Computed values

Ga5AlN2Sb4 (C2) by PET-MAD-S 1.6 (machine-learned potential) => lowest optical phonon at the zone centre (negative if imaginary) 56.44 cm⁻¹
Tl2MnSnTe4 (I-42m), (001) biaxial strain, ε = -2% by PBEsol => volume 29.4 Å³/atom [lab value: unstrained Tl2MnSnTe4 (I-42m): volume 31.72 Å³/atom (175 K, diffraction)]
Pb2FeWO6 (Fm-3m) by PBEsol => magnetic moment 0.40 μB/atom
Pb2ZrO4 (I4/mmm), external pressure of 12 GPa by HSE06 => calculated smallest direct gap 2.754 eV
In7P2As4Sb (R3m) by PET-OMAD-S+D3(BJ) (machine-learned potential) => shear modulus (Hill average) 23.69 GPa, Young's modulus (Hill average) 62.59 GPa, elastic constant C11 94.63 GPa, elastic constant C12 42.47 GPa, elastic constant C13 36.16 GPa, elastic constant C33 106.2 GPa
CsPbBr3 (R-3c) by HSE06 => formation energy -1.46 eV/atom
Ag4Mg5In (P4/mmm) by PBEsol => volume 18.7 Å³/atom
C8H6O4 (P-1), external pressure of 4 GPa by HSE06+D3(BJ) => calculated smallest direct gap 3.581 eV
Ti2CdBr4 (C2/m) by r2SCAN+rVV10 => mean distance from the Cd site to its 10 nearest neighbours 3.802 Å
Al4PAs3 (Amm2) by MACE-MPA-0 (machine-learned potential) => volume 22.7 Å³/atom
Mn2CrGeS6 (R3) by HSE06 => magnetic moment 1.02 μB/atom
Ni2PdSn4 (R-3m) by r2SCAN => volume 19.1 Å³/atom